Simulation summary

At the r²SCAN level, the (11-20) surface of TiV3Al2C2 (space group P3m1) (5.8 Å film) shows a computed electronic band gap of 0.00 eV.
At the GW (G0W0@PBE) level, WMoTeSSe2 (space group Pm) shows a computed electronic band gap of 1.10 eV.
According to PBEsol, the (010) surface of BeCd2SSe2 (space group Imm2) (6.1 Å film) has a computed electronic band gap of 1.32 eV.
According to rSCAN, the (111) facet of face-centered cubic gold (11.7 Å film) has a computed electronic band gap of 0.00 eV. Experimentally, bulk Au (Fm-3m) has a band gap of 0 eV (a metal, no gap).
According to GW (G0W0@PBE), Be2SeS (space group P-4m2) has a computed electronic band gap of 3.61 eV.
According to rev-vdW-DF2, an ultrathin sheet of aluminum antimonide (AlSb) (space group No. 166) (2 layers) has a computed electronic band gap of 0.00 eV. When bulk AlSb (zincblende, F-43m) is measured, the band gap is 1.58 eV (300 K).
At the BLYP level, the (0001) facet of SnCu₃ (space group No. 194) (8.5 Å film) shows a computed electronic band gap of 0.00 eV. Experiment gives bulk SnCu3 (Cmcm) a band gap of 0 eV (metallic, no gap).
At the LDA level, the (110) surface of Na2LiGaAs2 (space group Cmce) (13.9 Å film) shows a computed electronic band gap of 0.60 eV.
At the B3LYP level, NbTaLi₂O₆ (space group No. 146) shows a computed electronic band gap of 5.34 eV.
At the PBEsol+D3(BJ) level, zinc-blende cadmium(II) oxide shows a computed electronic band gap of 0.00 eV. Measurements on CdO (Fm-3m) find an optical gap of 2.5 eV.
According to PBEsol, the (100) facet of CuTi₂ (space group No. 139) (5.8 Å film) has a computed electronic band gap of 0.00 eV.
At the PBEsol level, the (100) facet of zirconium diselenide (ZrSe₂) (space group No. 29) (10.0 Å film) shows a computed electronic band gap of 0.80 eV. In the lab, bulk ZrSe2 (phase not stated) shows a band gap of 1.2 eV (single crystal, 298 K, indirect, E perpendicular to c, optical transmission).
According to PBE0@PBE, NbTaAl₂Sr₄O₁₂ (space group No. 139) has a computed electronic band gap of 3.40 eV.
According to PBEsol, the (110) facet of Ge₂Si₃ (space group No. 12) (7.7 Å film, hydrogen-capped) has a computed electronic band gap of 1.39 eV.
According to HSE06@PBE, a (100) film of Ga2Al2P3Cl3 (about 10 Å thick (on the ordered crystal's own axes), with N for the outermost P) has a computed electronic band gap of 3.03 eV.
At the HSE06@PBE level, MgZnO2 (space group R-3m) shows a computed electronic band gap of 4.17 eV. As measured, MgZnO2 (alloy, P63mc) has a band gap of 4.5 eV (film).
At the revTPSS level, a (110)-oriented slab of ScYN₂ (about 10 Å thick ({100} on the underlying cubic axes)) (remark: doubtful: the gap is so narrow that the bands may be crossed or inverted) shows a computed electronic band gap of 0.14 eV.
According to GW (G0W0@PBE), Sb2Se2Te (space group Cm) (remark: doubtful: the step to a band edge, which was taken from another method's bands, may not hold here) has a computed electronic band gap of 0.28 eV.
At the HSE06 level, the (010) facet of PdSr₂O₃ (space group No. 71) (4.0 Å film) shows a computed electronic band gap of 2.11 eV.
According to PBEsol, the (101̄0) facet of NiAs-type molybdenum mononitride (space group No. 194) (7.5 Å film) has a computed electronic band gap of 0.00 eV. Experiment gives bulk MoN (P63mc) a band gap of 0 eV (a metal, no gap).
At the r²SCAN level, the (110) facet of AlCoMnSi (space group No. 216) (7.9 Å film) (remark: doubtful) shows a computed electronic band gap of 0.00 eV.
According to PBE, an ultrathin sheet of Nb₄SeSTe₆ has a computed electronic band gap of 0.00 eV.
According to HSE06@PBE, Sn₂AsBr (space group No. 31) has a computed electronic band gap of 0.60 eV.
According to r²SCAN, Cs4HfZrI7Br5 (space group P1) has a computed electronic band gap of 2.18 eV.